We ran GGA-PBEsol on Ba3Sc2O6 (space group I4/mmm) and found that its static dielectric constant ε_0 is 20.2.
We ran GGA-PBEsol on tetragonal GaAl2N3 (space group I4/mmm, no. 139) (-2.4% biaxial (001) strain at constant perpendicular cell length) and found that its ΔE vs. the undeformed cell is 20.43 meV atom⁻¹ and its average in-plane stress (tensile positive) is -16.56 GPa.
When rhombohedral LuInC3N6 (space group R3, no. 146) is calculated with HSE06, the conduction-band effective mass is 0.73 mₑ.
When orthorhombic Be2CdSe2Te (space group Cmc21, no. 36) is calculated with r²SCAN, the hole effective mass (harmonic mean over directions) is 0.344 mₑ.
We ran PET-MAD-S 1.6 (machine-learned potential) on orthorhombic Ga3SbNAs3 (space group Amm2, no. 38) (remark: without LO-TO splitting) and found that its highest phonon wavenumber at q = 0 (without LO–TO splitting) is 495 cm^-1.
We ran GGA-PBEsol on chalcopyrite CuBSe2 (space group I-42d) (+1.5% biaxial strain in the (001) plane, other dimensions held) and found that its ΔE vs. the undeformed cell is 5.147 meV atom⁻¹ and its average in-plane stress (tensile positive) is 3.207 GPa.
When Y4Hf3ZrBi4 (space group C2/m) is calculated with r²SCAN, the volume is 26.3 Å^3/atom.
We ran r²SCAN on tetragonal CsRbCaCl4 (space group I4mm, no. 107) and found that its theoretical electronic band gap is 5.68 eV.
When Cu2B2STeSe2 (space group C2) is calculated with GGA-PBEsol (remark: doubtful), the mean electronic dielectric constant ε_∞ is 10.51 and the direction-averaged n(0) is 3.241.
When cubic Sr2LuAsO6 (space group Fm-3m, no. 225) is calculated with GGA-PBEsol, the bulk elastic modulus is 161 GPa.
We ran HSE06 on monoclinic AgInSTe (space group Cc, no. 9) and found that its theoretical electronic band gap is 1.15 eV.
We ran GFN1-xTB (tight binding) on orthorhombic In2AlBP4 (space group Amm2, no. 38) and found that its lowest q = 0 optical phonon frequency ν_opt (minus sign if imaginary) is 29.69 cm^-1.
We ran HSE12s on tetragonal CsK2AgO2 (space group I4/mmm, no. 139) and found that its theoretical minimum direct band gap is 3.033 eV.
We ran HSE06 on orthorhombic ordered Ga0.4Al0.6P (space group Imm2, no. 44) and found that its theoretical electronic band gap is 2.27 eV.
We ran HSE06 on hexagonal V4AlSnC2 (space group P-6m2, no. 187) and found that its volume is 12.3 Å^3/atom.
We ran PET-OMAD-S (machine-learned potential) on Mg2GeO4 (space group Fd-3m) (+3% uniaxial strain along [001]) and found that its volume is 10.2 Å^3/atom. Experimentally, unstrained Mg2GeO4 (Fd-3m) has a volume of 10.01 Å³/atom (diffraction).